First-principles data

DFT (r2SCAN) predicts that an As-on-Ge substitution (AsGe) in strontium palladium germanide SrPd2Ge2 [I4/mmm, tetragonal] (As doping level: 10%) has a cell length a of 4.405 Å, a length of lattice vector c of 10.27 Å, a mean dopant–neighbour distance over the 5 closest atoms of 2.595 Å and a change in average atomic volume of 0.003 %.
DFT-PBE gives Si4Ge2CSn [P3m1, trigonal] a cell length a of 3.832 Å, a length of lattice vector c of 12.82 Å, a crystallographic density D_x of 3.955 g/cm^3, an average nearest-neighbour interatomic distance of 2.324 Å, a Ge–neighbour distance averaged over the 4 closest atoms of 2.405 Å and a C–neighbour distance averaged over the 4 closest atoms of 2.254 Å.
DFT-PBE predicts that a W-on-Nb substitution (WNb) (4-fold site) in niobium nitride Nb8N5 [Cmmm, orthorhombic] (1 out of 16) has a cell length a of 6.129 Å, a b lattice parameter of 8.764 Å, a length of lattice vector c of 6.133 Å, a mean dopant–neighbour distance over the 4 closest atoms of 2.138 Å and a change in average atomic volume of -0.656 %.
rev-vdW-DF2 gives PbSnSe2Te [R3m] a cell length a of 4.140 Å, a length of lattice vector c of 29.45 Å, a crystallographic density D_x of 6.970 g/cm^3, an average nearest-neighbour interatomic distance of 2.872 Å and an average interlayer spacing of 9.815 Å.
DFT-PBE gives a Bi-on-Mg substitution (BiMg) (site 3 of 3) in magnesium cadmium zinc oxide Mg3CdZn2O6 [P3m1, trigonal] (1 out of 9) a cell length a of 3.382 Å, a length of lattice vector c of 16.45 Å, a mean dopant–neighbour distance over the 4 closest atoms of 2.301 Å and a change in average atomic volume of 4.493 %.
DFT-PBEsol gives a Ti-on-Nb substitution (Ti_{Nb}) (site 1 of 2) in tantalum niobium vanadium carbide Ta3Nb2VC3 [P3m1, trigonal] (1 out of 8) a cell length a of 3.067 Å, a length of lattice vector c of 14.54 Å, a mean dopant–neighbour distance over the 3 closest atoms of 2.134 Å and a change in average atomic volume of -0.391 %.
DFT-PBE gives Ti2SeS [Imm2, orthorhombic] a cell length a of 3.345 Å, a b lattice parameter of 6.627 Å and a length of lattice vector c of 5.798 Å.
In the lab, Cs4Au7Sn2 (R-3m) shows a = 6.844, c = 29.233 Å (structure determination). DFT-PBEsol predicts that Cs4Au7Sn2 intermetallic [R-3m, rhombohedral] has a cell length a of 6.852 Å and a length of lattice vector c of 29.32 Å.
DFT-PBE gives a Bi-on-Mg substitution (BiMg) (site 2 of 2) in Mg2SnSiN4 [I-4, tetragonal] (1 out of 8) a cell length a of 4.849 Å, a length of lattice vector c of 8.829 Å, a mean dopant–neighbour distance over the 4 closest atoms of 2.385 Å and a change in average atomic volume of 4.014 %.
DFT-PBEsol predicts that Pt2GeSi [P2_1, monoclinic] has a cell length a of 4.918 Å, a b lattice parameter of 4.630 Å, a length of lattice vector c of 5.925 Å, a crystallographic density D_x of 13.18 g/cm^3, an average nearest-neighbour interatomic distance of 2.432 Å and a cell angle beta (conventional cell) of 113.5 °.
DFT-PBE predicts that In2GaN3 [I-4m2] has a cell length a of 3.441 Å, a length of lattice vector c of 14.75 Å, a crystallographic density D_x of 6.490 g/cm^3, an average nearest-neighbour interatomic distance of 2.090 Å and a shortest interatomic distance of 2.012 Å.
DFT-PBE predicts that MgZnO2 [P-4m2] has a cell length a of 3.282 Å, a length of lattice vector c of 4.548 Å, a crystallographic density D_x of 4.125 g/cm^3, an average nearest-neighbour interatomic distance of 1.991 Å and a Mg–neighbour distance averaged over the 4 closest atoms of 1.986 Å.
DFT-PBE gives the indium aluminum phosphide InAlP2 [P-4m2, tetragonal] a cell length a of 4.043 Å and a length of lattice vector c of 5.727 Å.
DFT (LDA) predicts that a Mg-on-Li substitution (MgLi) (9-fold site) in lithium antimonide Li3Sb [P6_3/mmc, hexagonal] (Mg doping level: 4.17%) has a cell length a of 4.581 Å, a length of lattice vector c of 8.135 Å, a mean dopant–neighbour distance over the 9 closest atoms of 2.929 Å and a change in average atomic volume of 0.961 %.
DFT-PBEsol gives a Sc-on-Ti substitution (Sc_{Ti}) in titanium vanadium carbide TiVC2 [P4/mmm, tetragonal] (1 out of 8) a cell length a of 2.987 Å, a length of lattice vector c of 4.204 Å, a mean dopant–neighbour distance over the 6 closest atoms of 2.154 Å and a change in average atomic volume of 1.163 %.
DFT-PBE gives an As-on-Se substitution (AsSe) in a sheet of GeSSe (1 out of 12) a cell length a of 3.507 Å, a thickness between the outermost atoms of 3.191 Å, a mean dopant–neighbour distance over the 3 closest atoms of 2.595 Å and a relative change in area per atom of -1.584 %.